DFT results

Mg4Pt2GaGe in P-6m2; r2SCAN; bulk modulus B_0: 99 GPa
L12 VIr3; r2SCAN; rigidity modulus: 234 GPa; Young's modulus: 574 GPa
Ag2GeTeS2 in Cmc21; r²SCAN+rVV10; calculated VBM–CBM gap: 0.82 eV
Sc4As3Se in Cmmm; r²SCAN, harmonic; lowest zone-center optical phonon frequency from r2SCAN (imaginary modes shown as negative): 109 cm⁻¹; highest optical phonon frequency at the Gamma point calculated with r2SCAN without LO/TO splitting: 274 cm⁻¹; lowest cell-doubling phonon frequency (r2SCAN, negative if imaginary): 79 cm⁻¹; largest-magnitude imaginary frequency in the r2SCAN phonon spectrum (shown as negative, 0 if none): 0 cm⁻¹; max. phonon freq. (r2SCAN): 274 cm⁻¹; avg. phonon freq. (DFT, r2SCAN): 183 cm⁻¹
Tb2Ti2O5S2 in I4/mmm; r²SCAN+rVV10; cell volume per atom: 14.8 A^3/atom; vs experiment: volume 14.89 Å³/atom (diffraction)
Sr2Al2Si3 in C2/m; r2SCAN; ρ_ph(300 K) along the best-conducting direction (r2SCAN, SOC-corrected where applicable): 60.54 μΩ cm
Ca2MgWO6 in P21/c; r2SCAN; largest principal value of the r2SCAN BTE lattice thermal conductivity tensor at 300 K: 5.56 W m⁻¹ K⁻¹
Sr2PtAs2 in Immm; r2SCAN; total magnetic moment per atom: 0.00 Bohr magnetons per atom
NbICl3 in Immm; HSE06; calculated VBM–CBM gap: 1.99 eV
Sr6ZrO8 in Fm-3m; Boltzmann equation in r²SCAN; wave-like tunneling fraction of the lattice thermal conductivity at 300 K calculated with r2SCAN: 7.66 %; ratio of κ_L in the most conductive direction to that in the least conductive at 300 K (Boltzmann transport, r²SCAN): 1.00; smallest eigenvalue of the κ_L tensor at 300 K (r2SCAN-BTE): 4.79 W m⁻¹ K⁻¹; mean fractional phonon linewidth ⟨Γ/ω⟩ at T = 300 K from r²SCAN: 2.9 %; κ_l,avg (300 K, phonon BTE, r2SCAN): 4.79 W m⁻¹ K⁻¹
Gd3ScO6 in R-3; HSE06; calculated VBM–CBM gap: 5.87 eV
B20-type manganese monogermanide (201) surface; r2SCAN; surface energy σ: 1.04 J m-2